Calculated properties

- r-TiAl₂, -0.75% equibiaxial strain in (001): PET-OMAD-S (machine-learned potential) volume 15.4 Å³ per atom [experiment: unstrained TiAl2 (Cmmm): volume 16.09 Å³/atom (diffraction)]
- In4GeBi2Te (space group I-42m): LDA volume 34.2 Å³ per atom
- Lu2Re2C3 (space group C2/m): SevenNet-l3i5 (machine-learned potential) volume 13.5 Å³ per atom
- RbFeO₆I (space group No. 149), external pressure of 5 GPa: PBEsol volume 14.2 Å³ per atom
- Ta₂MoS₅Se (space group No. 8): rVV10 volume 19.9 Å³ per atom
- Dy₄SiSe₃ (space group No. 139): PBEsol (remark: doubtful: the run may have ended in a false, metastable or unconverged electronic or spin state) volume 23.9 Å³ per atom
- TaWAs₂ (space group No. 44): MACE-MPA-0 (machine-learned potential) volume 16.6 Å³ per atom
- V₅MnSi₂ (space group No. 115): r2SCAN volume 12.3 Å³ per atom
- wurtzite zinc selenide (space group No. 186), -1.5% uniaxial deformation along [11-20]: HSE06 volume 23.0 Å³ per atom [experiment: unstrained ZnSe (P63mc): volume 22.39 Å³/atom (diffraction)]
- Mg₄SiGeO₈ (space group No. 216): PBEsol volume 9.7 Å³ per atom
- Na2TlCl5 (space group I4mm): r2SCAN (remark: doubtful: two programs disagree under PBEsol) volume 39.7 Å³ per atom
- Ag₄Al₃GaTe₈ (space group No. 8), -3% uniaxial deformation along [001]: SevenNet-l3i5 (machine-learned potential) volume 31.5 Å³ per atom
- MnPd (space group No. 123): PBEsol volume 13.9 Å³ per atom [experiment: volume 14.84 Å³/atom (diffraction)]
- YVS4 (space group I41/a): PET-OMAD-S (machine-learned potential) volume 20.8 Å³ per atom
- WMoP₂Sb₂ (space group No. 8): r2SCAN volume 17.9 Å³ per atom
- Rh₂Ni₁₂CuAg (space group No. 65): r2SCAN volume 11.5 Å³ per atom
- thallium arsenic selenide (space group No. 160), +0.75% uniaxial deformation along [1-100]: rev-vdW-DF2 volume 30.0 Å³ per atom [experiment: unstrained Tl3AsSe3 (R3m): volume 28.50 Å³/atom (diffraction)]
- orthorhombic LaTiO3 (space group Pnma), -1.6% uniaxial strain along [001]: r2SCAN volume 12.3 Å³ per atom [experiment: unstrained LaTiO3 (Pnma): volume 12.52 Å³/atom (diffraction)]
- La3Cu2Ga4 (space group C2/m): r2SCAN volume 22.4 Å³ per atom
- RaMoF₆ (space group No. 166), +1% equibiaxial strain in (11-20): r2SCAN volume 15.9 Å³ per atom
- CdMg₂ZnS₄ (space group No. 156): HSE03 volume 22.7 Å³ per atom
- cubic potassium manganese chloride, -2% equibiaxial strain in (111): PBEsol volume 23.3 Å³ per atom
- ZnFe₂Se₄ (space group No. 12): r2SCAN (remark: doubtful: the cell isn't fully relaxed) volume 19.6 Å³ per atom
- cesium uranate (space group No. 65), +3% uniaxial deformation along [100]: SG4 volume 26.7 Å³ per atom
- C₆H₄ClNO (space group No. 4), +1% equibiaxial strain in (100): r2SCAN+D3(BJ) volume 11.7 Å³ per atom
- C₆H₆In₂Cl₂Se₄ (space group No. 2), external pressure of 1 GPa: rVV10 volume 16.8 Å³ per atom
- XeBr4 (space group I4/m), at 4 GPa: r2SCAN+D3(BJ) volume 30.2 Å³ per atom
- SbInPAs (space group No. 160): r2SCAN+rVV10 (remark: doubtful: the cells may differ in a second way, such as a distortion that only some of them made, so their differences needn't come from the stated change) volume 30.3 Å³ per atom
- In₄GaN₅ (space group No. 166): r2SCAN volume 12.0 Å³ per atom
- BaAl₂HfO₆ (space group No. 148): SevenNet-l3i5+D3(BJ) (machine-learned potential) volume 14.5 Å³ per atom
- MnAg₇ (space group No. 139): PBEsol volume 16.4 Å³ per atom
- Ag₂Al₂S₂TeSe (space group No. 1), P1 ordering, 50% unlike pairs: r2SCAN volume 24.0 Å³ per atom